Computed values

compound & space group & case & theory & remark & volume [Å³ per atom] & measured \\
\hline
half-Heusler lithium zinc phosphide & - & - & rVV10 & - & 16 & volume 16.08 Å³/atom (diffraction) \\
InGaAs2O8 & P-1 & - & HSE & - & 10 & - \\
Ca3GaO & Pm-3m & -0.8% biaxial strain in the (001) plane & GGA-PBEsol & doubtful: the k-mesh, or the interpolation on it, may be too coarse & 21 & - \\
ErPtSb & F4̄3m, cubic & - & PET-OMat-S (machine-learned potential) & - & 24 & - \\